Simulation summary

| formula | symmetry | case | measured | method | result |
|---|---|---|---|---|---|
| Mg3CoCr8O16 | Cm | - | - | PBE+U | unit-cell parameter a 10.35 Å; lattice parameter b 6.002 Å; lattice parameter c 10.35 Å; conventional-cell β 109.1 deg |
| W2MoO9 | Cmmm | - | - | PBEsol | unit-cell parameter a 7.381 Å; lattice parameter b 12.77 Å; lattice parameter c 3.792 Å; calculated density 5.647 g/cm3; average nearest-neighbor distance 1.897 Å; d_min(O–first shell) 1.896 Å |
| Pd2TeSe3 | P21 | -1% uniaxial strain along [001] | - | PBEsol | unit-cell parameter a 6.279 Å; lattice parameter b 6.275 Å; lattice parameter c 6.203 Å; calculated density 7.847 g/cm3; average nearest-neighbor distance 2.565 Å; d_min(Se–first shell) 2.533 Å |
| Sr3Fe2WO9 | P6_3/mmc | - | - | PBE+U | unit-cell parameter a 5.675 Å; lattice parameter c 14.10 Å |
| D022 TaAl3 | I4/mmm | -2% [110] uniaxial strain | unstrained TaAl3 (I4/mmm): density = 7.02 g/cm³ (given as specific gravity); unstrained TaAl3 (tI8, I4/mmm): a = 3.84 Å | PBEsol | unit-cell parameter a 3.794 Å; lattice parameter c 8.533 Å; calculated density 7.081 g/cm3; average nearest-neighbor distance 2.653 Å; d_min(Al–first shell) 2.653 Å; longest center-to-vertex distance in the Al coordination polyhedron 2.855 Å |
| FeB-type TiSi | - | +2% [100] uniaxial strain | TiSi (Pnma): a = 6.55, b = 3.64, c = 4.99 Å (published cell of synthetic TiSi, on the paper's own axes); unstrained TiSi (Pnma): density = 4.21 g/cm³ (X-ray) | PBE | unit-cell parameter a 6.667 Å; lattice parameter b 3.620 Å; lattice parameter c 4.990 Å; calculated density 4.189 g/cm3; average nearest-neighbor distance 2.484 Å; d_min(Si–first shell) 2.402 Å |
| LiGaO2 | P4mm | - | LiGaO2 (orthorhombic, class 2mm, Pna21): density = 4.19 g/cm³ | rev-vdW-DF2 | unit-cell parameter a 3.792 Å; lattice parameter c 3.777 Å; calculated density 3.322 g/cm3; average nearest-neighbor distance 1.897 Å |
| Sr3Mn2O5F2 | I4/mmm | - | - | PBE+U | unit-cell parameter a 3.843 Å; lattice parameter c 22.47 Å |
| Ge5C7 | Cm | at 4 GPa | - | r2SCAN | unit-cell parameter a 13.23 Å; lattice parameter b 2.852 Å; lattice parameter c 7.653 Å; calculated density 5.240 g/cm3; average nearest-neighbor distance 1.741 Å; d_min(C–first shell) 1.338 Å |
| rutile GeO2 | P42/mnm | - | a = 4.395, c = 2.86 Å (X-ray diffraction), density = 6.239 g/cm³ (α, tetragonal, 293 K) | PBE | unit-cell parameter a 4.486 Å; lattice parameter c 2.908 Å; calculated density 5.938 g/cm3; average nearest-neighbor distance 1.901 Å; d_min(O–first shell) 1.901 Å; longest center-to-vertex distance in the O coordination polyhedron 1.948 Å |
| B20 PtAl | P213 | - | a = 4.863 Å (FeSi type, powder XRD with LaB6 standard), density = 12.8 g/cm³ (X-ray) | PBE | unit-cell parameter a 4.916 Å; calculated density 12.41 g/cm3; average nearest-neighbor distance 2.622 Å |
| Fe3CoB4 | Pm | -3.6% [010] uniaxial strain | - | PBEsol | unit-cell parameter a 3.964 Å; lattice parameter b 2.857 Å; lattice parameter c 5.380 Å; calculated density 7.351 g/cm3; average nearest-neighbor distance 1.930 Å; d_min(B–first shell) 1.767 Å |